PtNi2CuAl6 (P3m1), Sn on the Al site (next to 6 Ni), 1 in 18 by PET-MAD-S 1.6 (machine-learned potential) -> substitution energy 1.23 eV
Pt2NiTe3, thin film exposing the (100) face, about 8 Å thick (on the ordered crystal's own axes), with Se for the outermost Te by DFT (PBE) -> work function φ 4.87 eV
(001)-oriented monoclinic Li2CO3 surface, 8.7 Å film by HSE06@PBE -> calculated direct gap Eg,dir 6.875 eV [observed: bulk Li2CO3 (C2/c): optical gap = 7.5 eV (roughly, between 7.1 and 7.6 eV by the onset's assumed shape, at 295 K, by reflection electron energy loss spectroscopy)]
Li6LaYBi4 (P2/m), Se on the Bi site (next to 2 La, 7 Li and 1 Y), 1 in 8 by DFT (PBEsol) -> calculated HOMO-LUMO energy gap ΔEHL 0.000 eV
GeSb2Se2Te2 (R3m), nanosheet, 2 layers by DFT (LDA) (remark: doubtful) -> work function φ 4.28 eV
Zr4CN3 (R-3m) by DFT (PBE) -> cell volume per atom 12.4 Å^3/atom
(100)-oriented In3NAs2 surface (Imm2), 6.0 Å film by HSE03 -> electron affinity 4.20 eV
BN (P-6m2), sheet, 1 layer by DFT (LDA) -> cleavage energy 0.16 J m-2
(100)-oriented ZrCuSiAs surface (P4/nmm), 3.6 Å film by RPBE -> N(E) within ~0.2 eV of EF 0.655 states/eV per atom
α-cristobalite-like CO2 (P41212), (100) surface, 6.1 Å film by HSE06@PBE -> calculated bandgap 7.14 eV
Hf4C3N (R-3m), neutral N vacancy, 32-atom cell by revPBE+D3(BJ) -> N(E) within ~0.4 eV of EF 0.180 states/eV per atom
(100)-oriented PdZnAl4 surface (I422), 12.4 Å film by DFT (LDA) (remark: doubtful: it includes the strain energy of another functional's geometry) -> surface formation energy 1.29 J m-2
WMoGe2Si2 (Amm2) by DFT (PBE) -> unit cell dimension a 4.642 Å, lattice parameter b 4.650 Å, c 8.071 Å, mass density 9.174 g/cm3, mean nearest-neighbour distance 2.644 Å, mean interatomic distance between tungsten and its 10 nearest neighbouring atoms 2.681 Å
(010)-oriented PbSnTe2 surface (C2/m), 4.6 Å film by MACE-MPA-0 (machine-learned potential) -> surface formation energy 0.14 J m-2
InGaAlAs3 (P3m1) by DFT (PBE) -> cell volume per atom 25.6 Å^3/atom
(100)-oriented Na3VO4 surface (I-42m), 7.5 Å film by DFT (r2SCAN) -> electron affinity 3.13 eV